In experiments on AlSb (F-43m), the smallest direct gap is 2.22 eV. wurtzite AlSb (space group P63mc) was studied in PBE0@PBE, where its calculated smallest direct gap equals 2.213 eV. Within HSE06@PBE, monoclinic In2Ga2Se3Te (space group Cm) is found to have a calculated smallest direct gap of 0.879 eV. Within LDA, trigonal W4S3Se4Te (space group P3m1) (at a pressure of 1.5 GPa) is found to have a calculated smallest direct gap of 0.788 eV. Within HSE06, orthorhombic hafnium silicate (space group Cmmm) is found to have a calculated smallest direct gap of 3.600 eV. tetragonal BaSnO2 (space group P4mm) (in the PbSnO2 lattice) was studied in optB88-vdW, where its calculated smallest direct gap equals 1.726 eV. Within LAK, Sn3SiGe4 (space group P-43m) (+2.4% biaxial strain in the (001) plane) (remark: doubtful: the gap is so narrow that the bands may be crossed or inverted) is found to have a calculated smallest direct gap of 0.066 eV. monoclinic As4P3Cl3 (space group Pc) ((001) plane strained biaxially by +2.25%) was studied in PBEsol+D3, where its calculated smallest direct gap equals 0.614 eV. orthorhombic KBiHf2O6 (space group Pmm2) (at a pressure of 7.5 GPa) was studied in r²SCAN, where its calculated smallest direct gap equals 4.198 eV. Ba2InNbO6 (space group P4/mmm) was studied in HSEsol, where its calculated smallest direct gap equals 2.711 eV. Experiment gives LiTaO3 (R3c) a smallest direct gap of 4.9 eV (298 K). Within PBE0@PBE, paraelectric lithium tantalate is found to have a calculated smallest direct gap of 5.869 eV. monoclinic Mo4SSeTe6 (space group Pm) was studied in HSE06, where its calculated smallest direct gap equals 1.061 eV. rhombohedral Sn4S7Se (space group R3m) ((10-10) plane strained biaxially by -2.4%) was studied in HSE06@PBE, where its calculated smallest direct gap equals 1.437 eV.